compound & symmetry & case & theory & remark & result & measured \\
\hline
3R-NbS2 & R3m & sheet, 2 layers & LDA & - & work function φ 6.33 eV & - \\
CdI2-type magnesium diiodide & - & - & rev-vdW-DF2 & - & mean atomic volume 34.1 A^3/atom & volume 34.18 Å³/atom (150 K, diffraction) \\
rock-salt lanthanum monosulphide & Fm-3m, no. 225 & - & PET-OMAD-S (machine-learned potential) & - & mean atomic volume 24.7 A^3/atom & volume 24.24 Å³/atom (diffraction) \\
Ru4CoNiAl6 & Cmmm & (010) surface, 18.5 Å film & r²SCAN & - & D(E) averaged from about 0.2 eV below to about 0.2 eV above EF 0.475 states/eV per atom; spin polarization near the Fermi level -20.82 %; max. atomic spin moment ms 0.926 Bohr magnetons & - \\
CsCl-type ruthenium monoaluminide & - & - & GGA-PBEsol & - & D(E) averaged from about 0.2 eV below to about 0.2 eV above EF 0.773 states/eV per atom; mean carrier speed at the Fermi energy 5.696 10⁵ m/s & - \\
L10 PdAu & - & - & r2SCAN+rVV10 & - & incompressibility 183 GPa & - \\
rock-salt zinc monoxide(110) & - & 4.6 Å film & BLYP & - & work function φ 4.85 eV & ZnO (P63mc): work function 4.3 eV (approximate, electron transport layer) \\
vanadium aluminium carbide MAX phase(10-10) & P63/mmc, no. 194 & 5.0 Å film & GGA-PBEsol & doubtful & D(E) averaged from about 0.2 eV below to about 0.2 eV above EF 0.633 states/eV per atom & - \\